1T-NiLi2O2, neutral vacancy on the oxygen sublattice, under oxygen-rich conditions | r2SCANh | energy of formation: 5.92 eV
CuCd2GaS4 (Pmn21) | DFT (r2SCAN) | crystallographic density D_x: 4.64 g/cc | E_hull (compound itself excluded from the hull): 19 meV per atom | cohesive energy: 3.32 eV per atom
rhombohedral AlIn3O6 (R-3, no. 148) | DD-r2SCANH with spin-orbit coupling | calculated band-gap energy: 4.45 eV
monoclinic Ga8Ra8O19 (C2/m, no. 12) | hybrid DFT (HSE06) | calculated band-gap energy: 2.40 eV
monoclinic Zr4CrCa23O32 (P2/m, no. 10) | r2SCAN0 | formation energy from the elements: -3.29 eV per atom
double perovskite strontium magnesium tungstate (I4/m, no. 87) | hybrid DFT (HSE06) | calculated band-gap energy: 4.48 eV [experiment: band gap 3.6 eV (powder, diffuse reflectance)]
orthorhombic silver metagermanate (Ag2GeO3) (P212121, no. 19) | hybrid DFT (HSE06) | calculated lowest direct bandgap: 1.52 eV | calculated E_gap with SO coupling: 1.48 eV | crystallographic density D_x: 6.33 g/cc | E_hull (compound itself excluded from the hull): 8 meV per atom [experiment: Ag2GeO3 (phase not stated): band gap 1.8 eV]
monoclinic Cd2HgTe3 (Cc, no. 9), iodine interstitial | a hydrogen-like model (on r2SCAN+rVV10's band mass) (remark: a hydrogen-like estimate) | donor transition level below the conduction band minimum: 0.01 eV | ionization energy of the deepest defect level, measured from the nearer band edge: 0.01 eV
rhombohedral MoIn6O12 (R-3, no. 148) | hybrid DFT (HSE06) | calculated band-gap energy: 3.67 eV
CaIrCu (Imma) | DFT (r2SCAN) | rigidity modulus: 51 GPa | Young's modulus (Y): 133 GPa
Pd4Si (Cmmm) | DFT (r2SCAN) | formation energy from the elements: -0.47 eV per atom
CuAlSeS (Cc) | DFT (r2SCAN) | formation energy from the elements: -0.86 eV per atom